Task: estimate the r²SCAN+rVV10 result for ordered Sn₀.₂₅Ge₀.₇₅S [P3m1, no. 156] (remark: doubtful: it relaxed to a cell whose proportions differ from the given one's by over 8%).
Answer: cell volume per atom 24.7 Å^3/atom

Task: estimate the DFT (LDA) result for the Pt-Ni compound Pt₇Ni [Fm3̄m, no. 225] (+2% equibiaxial strain in (001), other strain components zero).
Answer: near-Fermi-level density of states (DOS, window half-width ≈ 0.2 eV) 1.854 states/eV per atom, spin polarization around the Fermi energy -24.56 % and largest single-site spin moment (m_max) 0.869 μB

Task: estimate the DFT-HSE06 result for Mg2Cd3Te5 [R3m] (-3% biaxial strain in the (10-10) plane, other dimensions held).
Answer: theoretical minimum direct band gap 2.116 eV, strain-induced change in total energy 18.13 meV/atom and average in-plane stress (tensile positive) -2.961 GPa
Measurements on Cd0.6Mg0.4Te (alloy, F-43m) find a band gap of 2.35 eV (film, 5 K).

Task: estimate the DFT-PBEsol result for KZrPO₅ [C2/c, no. 15] (constrained to the AgZrPO₅ lattice).
Answer: frequency of the lowest Γ-point optical mode (negative values denote imaginary frequencies) -32.00 cm^-1, one-third of the trace of the high-frequency dielectric tensor 3.487 and orientationally averaged refractive index in the long-wavelength limit 1.867

Q: What does PET-OMAD-S (machine-learned potential) give for Nb3Mo5 [C2]?
A: The cell volume per atom is 16.1 Å^3/atom.

Task: estimate the AK13 result for wolframite-type ScTaO₄ [P2/c, no. 13] (-3% axial strain along [010] at fixed cross-section).
Answer: one-third of the trace of the high-frequency dielectric tensor 4.659 and orientationally averaged refractive index in the long-wavelength limit 2.158

Q: What does MACE-MPA-0 (machine-learned potential) give for NaScTi₂O₆ (sodium scandium titanium oxide) [R3, no. 146]?
A: The G_VRH is 58.27 GPa, the E_Hill is 151.2 GPa, the elastic tensor component C11 is 258.3 GPa, the elastic tensor component C12 is 108.3 GPa, the elastic tensor component C13 is 57.83 GPa and the elastic tensor component C33 is 186.3 GPa.

Q: What does r²SCAN+D3(BJ) give for SOBr₂ [P2₁/m, no. 11]?
A: The a is 4.230 Å, the cell length b is 11.65 Å, the cell length c is 4.375 Å, the mass per unit volume is 3.217 g/cc, the avg. NN distance rNN is 1.872 Å and the β angle of the conventional unit cell is 95.60 °.

Task: estimate the DFT-r2SCAN result for Mg₂AuAlTe₄ (magnesium gold aluminum telluride) [I4̄2m, no. 121].
Answer: mh* (harmonic average over directions) 0.442 m_e

Q: What does r²SCAN+rVV10 give for RaS₂ (radium sulfide) [C2/c, no. 15] (remark: doubtful: it includes the strain energy of another functional's geometry)?
A: The enthalpy of formation is -1.66 eV atom⁻¹.

Q: What does HSEsol give for the Ru-Rh compound RuRh [P4/mmm, no. 123] (remark: doubtful: it includes the strain energy of another functional's geometry)?
A: The ΔH_mix from the Fm3̄m end members Rh and Ru is 1.785 meV/atom.

Task: estimate the DFT-HSE06 result for L21 LaAg₂In.
Answer: theoretical electronic band gap 0.00 eV